LAK run on tetragonal AlPtPd2 [P4/mmm] finished: formation enthalpy = -0.54 eV/atom
PET-OMAD-S (machine-learned potential) run on roquesite (copper indium disulfide) finished: formation enthalpy = -0.51 eV/atom [lab value: formation enthalpy = -222 kJ/mol (give or take 0.034, from 902 to 1,110 K, by Knudsen-cell mass spectrometry)]
PBEsol run on rhombohedral Ga3InP3As [R3m] finished: formation enthalpy = -0.31 eV/atom
PBEsol run on monoclinic Zn4BeSe4Te [Cm] finished: formation enthalpy = -0.61 eV/atom
AM05 run on hexagonal Al3Cu2La [P6/mmm] finished: formation enthalpy = -0.42 eV/atom
PET-OMAD-S (machine-learned potential) run on rhombohedral TiMg2GeSe6 [R3] finished: formation enthalpy = -0.80 eV/atom
HSE06 run on Sr2ScRuO6 [Fm-3m] (remark: not the ground state) finished: formation enthalpy = -2.58 eV/atom
r2SCAN run on tetragonal Au5PtY4Ca2 [I4/mmm] finished: formation enthalpy = -0.96 eV/atom
LDA run on rhombohedral Ni3IrLu2 [R-3m] finished: formation enthalpy = -0.64 eV/atom
rev-vdW-DF2 run on trigonal ScSiTe3 [P-31m] finished: formation enthalpy = -0.67 eV/atom
MS1 run on orthorhombic SnGaZn2Au4La2 [C222] finished: formation enthalpy = -0.73 eV/atom
rSCAN run on tetragonal NiRh2Ta [P4/mmm] (remark: doubtful: it includes the strain energy of another functional's geometry) finished: formation enthalpy = -0.53 eV/atom